DFT results

hexagonal mercury monoxide, uniaxially strained by +1.6% along [0001] | r²SCAN+D4 | E(ε) − E(0) 0.673 meV per atom | uniaxial stress (+ tensile, − compressive) 0.839 GPa
CaSiO3 (P212121) | rigid-ion Morse (force field) (remark: doubtful: it relaxed to a cell whose proportions differ from the given one's by over 8%) | V/N 13.4 Å3/atom; vs measured: CaSiO3 (P-1): volume = 12.18 Å³/atom (diffraction)
ordered V2In0.5Ga0.5 (C2/m) | PET-OMat-S (machine-learned potential) | V/N 15.2 Å3/atom
NbRu3 (I4/mmm) | PBEsol | phonon resistivity ρph perpendicular to c at T = 300 K 16.46 micro-ohm cm | phonon-limited resistivity along the c axis at 300 K 14.39 micro-ohm cm | λ 0.715 | conduction-electron mean free path at 300 K 4.110 nm
Ag2ScInS4 (I-4), sheared by +1.2% between the [001] and [100] axes | r2SCAN (remark: without LO-TO splitting) | highest-frequency Γ mode without LO–TO splitting 349 cm⁻¹
ramsdellite titanium(IV) oxide (Pnma), (100) plane strained biaxially by +1.2% | r2SCAN | calculated electronic band gap 2.91 eV; vs measured: unstrained TiO2 (anatase, I41/amd): band gap = 3.25 eV
Cs2AgRhCl6 (P-3m1) | vdW-DF3-opt2 | θD from elastic constants 133.6 K
BaWAs3 (C2/m) | PBEsol | incompressibility 44 GPa